Calculated properties

Al3GaSe6 (Cm) | HSEsol | calculated E$_g$ (direct) 2.895 eV
Zn$_2$STe (R3m, #160) | hybrid DFT (HSE06) | calculated E$_g$ (direct) 1.300 eV
α-cristobalite GeO2 (P41212), -2% uniaxial strain along [100] | DFT-PBEsol | calculated E$_g$ (direct) 3.397 eV [experiment: unstrained GeO2 (rutile, P42/mnm): band gap = 4.68 eV (10 K, optical absorption)]
InAl$_3$NAs$_3$ (Pmm2, #25) | DFT (r2SCAN) | calculated E$_g$ (direct) 0.724 eV
Cs$_2$RbAsF$_6$ (Fm$\bar{3}$m, #225), (110) in-plane biaxial strain of +2.4%, no out-of-plane cell relaxation | hybrid DFT (HSE06) | calculated E$_g$ (direct) 5.781 eV | strain energy per atom 3.747 meV atom⁻¹ | direction-averaged in-plane stress σ$_{ip}$ (positive for tension) 1.373 GPa
hexalithium uranate (Li$_6$UO$_6$) (R$\bar{3}$m, #166), (0001) plane strained biaxially by +3% | DFT-PBEsol | calculated E$_g$ (direct) 2.180 eV
AgIrS$_2$ (P$\bar{3}$m1, #164) | DFT (LDA) (remark: doubtful: it relaxed to a cell whose proportions differ from the given one's by over 8%) | calculated E$_g$ (direct) 0.659 eV
Li$_7$TaO$_6$ (R3, #146), (10$\bar{1}$0) in-plane biaxial strain of +1%, no out-of-plane cell relaxation | hybrid DFT (HSE06) | calculated E$_g$ (direct) 6.320 eV | harmonic average of the effective mass of holes over crystal directions 1.164 m₀ | strain energy per atom 1.139 meV atom⁻¹ | direction-averaged in-plane stress σ$_{ip}$ (positive for tension) 2.423 GPa